crystal & space group & theory & atomic volume [A^3/atom] & measured \\
\hline
Zr$_3$Sn$_2$C$_2$ & P-3m1, no. 164 & DFT (r2SCAN) & 18 & - \\
Mo$_2$SbS$_2$ & P2$_1$/m, no. 11 & DFT (r2SCAN) & 19 & volume = 18.68 Å³/atom (diffraction) \\
KLiAu$_2$O$_4$ & Pmmm, no. 47 & HSE06+D3 & 14 & - \\
Ti$_2$Mo$_5$S$_{13}$ & R3, no. 146 & DFT (LDA) & 17 & - \\
CsRhGe & P4/nmm & DFT-PBE & 37 & - \\
NaInO$_2$ & I4$_1$/amd, no. 141 & DFT (r2SCAN) & 12 & - \\
BaRh$_2$Si$_2$ & I4/mmm, no. 139 & DFT-PBE & 21 & - \\
Lu2YON2 & Immm & DFT-PBE & 14 & - \\
PbBi$_2$O$_6$ & P-31m, no. 162 & r2SCAN+rVV10 & 16 & - \\
GdNi$_2$B$_2$C & I4/mmm, no. 139 & DFT (r2SCAN) & 11 & - \\
Pt$_2$InSb & Pmmn, no. 59 & DFT (r2SCAN) & 20 & - \\
LaRh$_3$Si & Pm-3m, no. 221 & DFT-PBE & 19 & - \\